{"formula": "thulium vanadate", "sg": "I41/amd", "case": "+2% [110] uniaxial strain", "xc": "PBE", "total magnetic moment per atom [μB per atom]": 0.33}
{"formula": "O'3-sodium nickel oxide", "xc": "PBE", "total magnetic moment per atom [μB per atom]": 0.25}
{"formula": "V2Pt2S7Te", "sg": "P3m1", "xc": "PBE+D3(BJ)", "total magnetic moment per atom [μB per atom]": 0.11}
{"formula": "FeCoPt2", "sg": "Cmmm", "case": "+3% shear strain between [001] and [010]", "xc": "PBEsol", "total magnetic moment per atom [μB per atom]": 1.39}
{"formula": "Ba2Mn2OSe2F2", "sg": "I4/mmm", "case": "spins ferromagnetic", "xc": "HSEsol", "total magnetic moment per atom [μB per atom]": 1.11}
{"formula": "Bi2FeAlO6", "sg": "R-3", "case": "+2% biaxial strain in the (0001) plane", "xc": "PBE", "total magnetic moment per atom [μB per atom]": 0.50}
{"formula": "SnAlPr", "sg": "I41md", "xc": "PBE", "total magnetic moment per atom [μB per atom]": 0.82}
{"formula": "iron monoboride", "sg": "Pnma", "case": "(010) in-plane biaxial strain of -1%", "xc": "PBEsol", "total magnetic moment per atom [μB per atom]": 0.54, "experimental value": "unstrained FeB (Pnma): saturation moment per atom = 0.549 μB (powder, magnetometry)"}
{"formula": "CoNiIn", "sg": "P3m1", "xc": "LAK", "total magnetic moment per atom [μB per atom]": 0.62}
{"formula": "Fe2PtCo", "sg": "Pmmm", "xc": "WC", "total magnetic moment per atom [μB per atom]": 1.79}
{"formula": "spinel V3O4", "case": "+2.4% biaxial strain in (001), no Poisson relaxation", "xc": "PBEsol", "total magnetic moment per atom [μB per atom]": 0.95}
{"formula": "PdCoMn2", "sg": "P4/mmm", "case": "+2% [001] uniaxial strain", "xc": "r²SCAN+rVV10", "total magnetic moment per atom [μB per atom]": 2.31}
{"formula": "CaMn2SbBi", "sg": "P3m1", "case": "-0.8% [11-20] uniaxial strain", "xc": "LDA", "total magnetic moment per atom [μB per atom]": 0.00}
{"formula": "MnMg4O5", "sg": "R-3m", "case": "-1.6% [0001] uniaxial strain", "xc": "PBE", "total magnetic moment per atom [μB per atom]": 0.50}
{"formula": "GaFe3Mn3Ge", "sg": "P4mm", "case": "(001) in-plane biaxial strain of +0.75%", "xc": "PBE", "total magnetic moment per atom [μB per atom]": 1.49}
{"formula": "Ni2PdY2", "sg": "P4/mbm", "xc": "PBE", "total magnetic moment per atom [μB per atom]": 0.00}
{"formula": "PtMn2Fe", "sg": "Pmmm", "xc": "PBE", "remark": "not the ground state", "total magnetic moment per atom [μB per atom]": 0.00}
{"formula": "NbMn", "sg": "Cmmm", "xc": "LDA", "total magnetic moment per atom [μB per atom]": 0.19}
{"formula": "Sn2CoMnO6", "sg": "R3", "case": "(0001) in-plane biaxial strain of -3.6%", "xc": "PBEsol", "total magnetic moment per atom [μB per atom]": 0.19}
{"formula": "L12 Ni3Al", "case": "fixed MnNi3 cell", "xc": "r²SCAN+rVV10", "total magnetic moment per atom [μB per atom]": 0.22, "experimental value": "unstrained Ni3Al (Pm-3m): saturation moment per atom = 0.0563 μB (magnetization measurement)"}
{"formula": "Ni3Pd4", "sg": "R-3m", "case": "(0001) in-plane biaxial strain of +2%", "xc": "PBEsol", "total magnetic moment per atom [μB per atom]": 0.51}
{"formula": "VWZr2O8", "sg": "Cmmm", "case": "(001) in-plane biaxial strain of -1.5%", "xc": "LDA", "total magnetic moment per atom [μB per atom]": 0.25}
{"formula": "VTiO4", "sg": "Pmn21", "xc": "LDA", "total magnetic moment per atom [μB per atom]": 0.17}
{"formula": "Cr2I2ClBr3", "case": "2D form, biaxially strained in plane by -0.5%", "xc": "PBE", "total magnetic moment per atom [μB per atom]": 0.75}